Calculated properties

We ran BEEF-vdW on Au3Cu (#166) (remark: doubtful: it includes the strain energy of another functional's geometry) and found that its formation energy is 0.0 eV per atom. When Au3Cu (phase not stated) is measured, the formation enthalpy is -16.1 kJ/mol (298 K).
When B2NP (110) (#26) (10.0 Å thick film) is calculated with HSE06 hybrid DFT, the mean distance to the nearest neighbour is 1.631 Å, the distance between the film's outermost nuclei is 8.847 Å and the shortest distance between two atoms is 1.411 Å.
We ran HSE12 on Sb substituting for Al in AgAlO2 (Pna21) (1 in 8) and found that its calculated widest gap near the Fermi level is 2.715 eV and its calculated gap between filled and empty levels is 2.715 eV. As measured, undoped AgAlO2 (Pna21) has a band gap of 2.83 eV.
We ran r2SCAN meta-GGA on a neutral Mo-on-Ti antisite (site 1 of 2) in TiMoSiC3 (P3m1) (48-atom cell) and found that its mean outward shift of the defect site's first shell of neighbours is -0.048 Å and its largest shift of a host atom is 0.055 Å.
When neutral Nb on the Ta site (next to 12 Co, 3 Ta and 1 W) in Ta2NbWCo8 (#156) (36-atom supercell, elemental reference states) is calculated with PET-OMat-S (machine-learned potential), the formation energy is 0.2 eV.
We ran DFT (PBEsol) on Fe replacing vanadium (4-fold site) in V3C2 (#63) (1 of 18 replaced) and found that its substitution energy is 1.3 eV.
When HfPdIn (10-10) (#189) (19.7 Å thick film) is calculated with HISS (remark: doubtful: it includes the strain energy of another functional's geometry), the surface energy is 1.9 J/m².
We ran r2SCAN meta-GGA on a neutral Zn-site vacancy (4-fold site) in Zn2HfO4 (#74) (28-atom supercell) and found that its largest spin moment on one atom is 0.496 μB.
We ran r2SCAN meta-GGA on ordered PbSe0.6Te0.4 (#71) and found that its volume is 32 Å³ per atom.
We ran r2SCAN+rVV10 on Mn6B2Si (#71) and found that its density of states within about 0.4 eV of the Fermi level is 1.010 states/eV per atom.
When neutral P on the Ga site (next to 3 As and 1 P) in InGa5P3As3 (#25) (24-atom supercell, elemental reference states) is calculated with MACE-MPA-0 (machine-learned potential), the formation energy is 1.9 eV.
When Sr3CaGe2O8 (Amm2) is calculated with MACE-MPA-0 (machine-learned potential), the shear modulus (Hill average) is 65.50 GPa, the Young's modulus (Hill average) is 166.6 GPa, the highest zone-centre vibration of the computed cell is 721.4 cm⁻¹, the energy of mixing from Ca2GeO4 and Sr2GeO4 in the I4/mmm structure is 8.461 meV/atom, the Poisson's ratio (Hill average) is 0.272 and the longitudinal speed of sound in a polycrystal is 6.339 km/s.